First-principles data

formula  symmetry  case  functional  remark  result  experiment
orthorhombic strontium stannate (SrSnO3)  Imma  point defect Y_Sr, 1 in every 6 substituted  r²SCAN  -  theoretical largest energy gap near the Fermi level 2.420 eV; theoretical energy gap between occupied and unoccupied states 0.000 eV  undoped SrSnO3 (Pnma): band gap = 3.9 eV (powder, 295 K, UV-Vis-NIR reflectance)
rhombohedral Hf3N  R-3c  -  LDA  -  density of states N(E) averaged over approximately EF ± 0.4 eV 0.677 states/eV per atom  -
rhombohedral Au3SnBi3 (10-11) surface  R-3  13.6-Å-thick slab  MS-B86bl  -  theoretical band-gap energy 0.00 eV  -
orthorhombic Ba3InSe4Br  Fmmm  point defect S_Se, 1 in every 16 substituted  HSE  -  lattice parameter a 12.37 angstrom; lattice constant b 12.34 angstrom; cell length c 14.99 angstrom; average distance from the impurity site to its closest neighbour 2.449 angstrom; change in average atomic volume -0.535 %  -
monoclinic Ti4Mo2Ge5  C2/c  point defect As_Ge (next to 2 Ge, 4 Mo and 5 Ti), 1 in every 20 substituted  r²SCAN  -  density of states N(E) averaged over approximately EF ± 0.4 eV 0.599 states/eV per atom  -
monoclinic Hg4Zn3Te7  Cm  point defect Cu_Hg (site 4 of 4), 1 in every 12 substituted  GGA-PBEsol  -  substitution energy E_sub 0.25 eV  -
trigonal ZnIr2Sn2  P-3m1  point defect Ir_Zn^0, 30 atoms/cell  r²SCAN  -  density of states N(E) averaged over approximately EF ± 0.4 eV 0.410 states/eV per atom  -
trigonal SrAlSi2  P-3m1  point defect Sn_Al, dopant: Sn, 12.5%  r²SCAN  -  lattice parameter a 4.142 angstrom; cell length c 12.47 angstrom; average distance from the impurity site to the 4 nearest atoms 2.629 angstrom; change in average atomic volume 1.154 %  -
Pd3Ag13  Amm2  Li substituting for Pd (next to 11 Ag and 1 Pd), 1 in 6  r2SCAN+D3(BJ)  -  substitution energy E_sub -0.15 eV  -
trigonal Mg3Y3PdCuAl  P3  point defect V_Mg^0, 27-atom cell, chemical potentials of the pure elements  r²SCAN  -  energy of formation 1.75 eV  -
orthorhombic BiSbS2I2  Pmn2_1  ultrathin sheet, 2-layer  rev-vdW-DF2  -  cleavage energy Ecl 0.42 J m-2  -
ScAuIn  P-6m2  (11-20) surface, 7.0 Å film  r2SCAN+SOC  -  electron work function 4.19 eV  -
monoclinic Sr2IrCd2  C2/m  -  TM  -  density of states N(E) averaged over approximately EF ± 0.4 eV 0.524 states/eV per atom  -
monoclinic Mg4NiO5  C2/m  -  SevenNet-l3i5+D3(BJ) (machine-learned potential)  -  lowest ω_opt(Γ) (< 0 if imaginary) 194.3 1/cm  -
GaPbIO6  P312  (11-20) surface, 10.3 Å film  GGA-PBEsol  -  IP 7.17 eV  -
MgLa3O  Pm-3m  neutral Mg-on-La antisite, 40-atom cell, from the pure elements  vdW-DF2  doubtful: it includes the strain energy of another functional's geometry  energy of formation 0.50 eV  -
cubic Cu5Sn  F-43m  point defect V_Cu^0 (16-fold site), 24 atoms/cell  HSE  -  density of states N(E) averaged over approximately EF ± 0.4 eV 0.334 states/eV per atom  -
monoclinic cesium tetrafluoroaurate (CsAuF4)  C2/m  point defect Mg_Au (site 2 of 2), 1 in every 4 substituted  TASK  -  cell spin magnetic moment 1 Bohr magnetons; largest single-site spin moment (m_max) 0.158 Bohr magnetons  -
A15 triniobium tin  Pm-3n  -  HSE  -  density of states N(E) averaged over approximately EF ± 0.4 eV 0.938 states/eV per atom  -
Ta5Mo2  -  (001)-oriented slab, film thickness ~14 Å, {310}-oriented with respect to the parent cubic axes  GGA-PBEsol  -  lattice parameter a 3.217 angstrom; lattice constant b 10.26 angstrom; average nearest-neighbor distance ⟨dNN⟩ 2.692 angstrom; thickness t measured between outermost atomic centres 12.97 angstrom  -
Pd5S  P-1  -  HSE  -  theoretical band-gap energy 0.00 eV  -
orthorhombic Rb2NaAs  Cmcm  -  GGA-PBEsol  -  lattice parameter a 5.396 angstrom; lattice constant b 9.330 angstrom; cell length c 11.15 angstrom; D_calc 3.182 g/cc; average nearest-neighbor distance ⟨dNN⟩ 3.354 angstrom; average distance from As to its 3 nearest neighbors 3.113 angstrom  -
hexagonal Sc3Rh2PdGa3  P-62m  -  PET-OMat-S (machine-learned potential)  -  lowest ω_opt(Γ) (< 0 if imaginary) 91.83 1/cm  -
tetragonal La2SnPbO2  P4mm  -  r²SCAN  doubtful  density of states N(E) averaged over approximately EF ± 0.4 eV 0.239 states/eV per atom  -
monoclinic Ge2S3Se  Cm  point defect P_S (site 2 of 3), dopant: P, 16.7%  HSE06+D3(BJ)  -  theoretical largest energy gap near the Fermi level 1.397 eV; theoretical energy gap between occupied and unoccupied states 1.397 eV; cell spin magnetic moment 1 Bohr magnetons; largest single-site spin moment (m_max) 0.339 Bohr magnetons  -
MgTl2Cl4  C2/m  (100) surface, 11.6 Å film  PET-MAD-S 1.6 (machine-learned potential)  -  surface formation energy 0.14 J m-2  -
monoclinic Cs3RbRhO4  Cm  -  M06-SX  -  largest single-site spin moment (m_max) 1.770 Bohr magnetons; optical transition energy (median) 8.914 eV  -
hexagonal TiNbGe (10-10) surface  P-62m  17.8-Å-thick slab  r²SCAN  -  electron work function 4.18 eV  -
Hf4TaN4  I4/m  (001) surface, 9.1 Å film  r²SCAN  -  electron work function 2.98 eV  -
monoclinic HfSeTe  C2/m  ultrathin sheet, 2-layer  r²SCAN  -  electron affinity χ 4.85 eV  -
rhombohedral Sc2Mn3Al  R-3m  point defect Lu_Sc, 1 in every 8 substituted  GGA-PBEsol  -  density of states N(E) averaged over approximately EF ± 0.4 eV 0.986 states/eV per atom  -
Mg2ZrO4  C2/m  (010) surface, 8.3 Å film  MVS  -  IP 4.63 eV  -